InGa3NSb3 (space group #160) was studied in PBE, where its calculated Eg equals 0.00 eV. RbNbN2 (space group #166) was studied in PBE0@PBE, where its calculated Eg equals 2.46 eV. A sheet of CuCdAsBr was studied in PBE, where its calculated Eg equals 0.00 eV. Pd3Ni3GeSi2 (space group #174) (at 16 gigapascals) was studied in PBE, where its calculated Eg equals 0.00 eV. BiAlPAs (space group P3m1) was studied in HSEsol, where its calculated Eg equals 0.00 eV. Measurements on unstrained TaFeSb (F-43m) find a band gap of 0.53 eV (room-temperature FTIR reflectance). half-Heusler TaFeSb (+1.5% uniaxial strain parallel to [110]) was studied in HSE06, where its calculated Eg equals 1.67 eV. As measured, ZrSe2 (P-3m1) has a band gap of 1.1 eV (1T). Within LDA, zirconium(IV) selenide (space group #164) is found to have a calculated Eg of 0.00 eV. Within HSE06@PBE, TaNbO5 (space group #6) (at 8 gigapascals) is found to have a calculated Eg of 4.52 eV. LuGdO3 (space group #156) (lattice parameters set to LaGdO3 values) was studied in HSE03, where its calculated Eg equals 4.73 eV. Within r²SCAN, PtFeCo3Ni3 (space group #99) is found to have a calculated Eg of 0.00 eV. In experiments on PbS0.5Se0.5 (alloy, Fm-3m), the band gap is 0.33 eV (300 K). Within r²SCAN, Pb2SSe (space group #166) is found to have a calculated Eg of 0.74 eV. NiSn4 (space group Ccce) was studied in SCAN, where its calculated Eg equals 0.00 eV. Within GLLB-SC, Ge2STe (space group #8) ((001) in-plane biaxial strain of +1%) is found to have a calculated Eg of 0.56 eV. Within PBE, PdAu3Sn2 (space group #12) ((001) in-plane biaxial strain of -0.75%) is found to have a calculated Eg of 0.00 eV. Measurements on unstrained GaN (wurtzite, P63mc) find a band gap of 3.5 eV (300 K). gallium(III) nitride (lattice parameters set to AlN values) was studied in GW (G0W0@PBEsol), where its calculated Eg equals 3.79 eV. Within GW (G0W0@PBEsol), 3R-molybdenum(IV) sulfide is found to have a calculated Eg of 1.13 eV. PbCd2S3 (space group #44) was studied in mBJ, where its calculated Eg equals 2.71 eV. Within PBE0@PBE, Na5InSe2S2 (space group #4) (+0.5% uniaxial strain parallel to [001]) is found to have a calculated Eg of 3.36 eV. GaAlSb2 (space group #8) was studied in LDA, where its calculated Eg equals 0.40 eV. Ba2HfS4 (space group #139) was studied in PBE0@PBE, where its calculated Eg equals 2.51 eV. Within PBE0@PBE, Ca2H3PO6 (space group P-62m) (+3.6% uniaxial strain along [0001]) is found to have a calculated Eg of 4.21 eV. CdHgSTe (space group #123) (lattice parameters set to PbHgSTe values) was studied in PBEsol, where its calculated Eg equals 0.00 eV. Measurements on Al2O3 (R-3c) at ambient pressure find a band gap of 8.8 eV. alpha-aluminium oxide (at 15 gigapascals) was studied in HSE06@PBE, where its calculated Eg equals 8.67 eV. Measurements on unstrained HfN (Fm-3m) find a band gap of 0 eV (a metal, no gap). Within rSCAN, B1 hafnium mononitride ((001) in-plane biaxial strain of +1%) is found to have a calculated Eg of 0.00 eV. When unstrained MgSiO3 (enstatite, Pbca) is measured, the band gap is 8.8 eV (300 K, normal-incidence specular reflectance). magnesium metasilicate (space group #12) ((100) in-plane biaxial strain of +1.5%) was studied in PBE0@PBE, where its calculated Eg equals 7.22 eV. Experiment gives BaZrO3 (Pm-3m) a band gap of 5.3 eV (cubic perovskite). cubic BaZrO3 (space group Pm-3m) was studied in optB88-vdW, where its calculated Eg equals 3.10 eV. Co3IrSi4 (space group #146) was studied in PBEsol, where its calculated Eg equals 0.00 eV. La2GeBr2 (space group R-3m) (on the lattice of La2GeI2) was studied in r2SCAN+D3(BJ), where its calculated Eg equals 0.77 eV. K3W4O12 (space group #229) (at 16 gigapascals) was studied in PBEsol, where its calculated Eg equals 0.00 eV. AlBN2 (space group #25) was studied in HSE06@PBE, where its calculated Eg equals 3.85 eV. CaCdSn2 (space group P4/mmm) (-1.2% biaxial strain in the (001) plane) was studied in LDA, where its calculated Eg equals 0.00 eV. Within LDA, NbW3S8 (space group #187) ((0001) in-plane biaxial strain of +2.4%) is found to have a calculated Eg of 0.00 eV.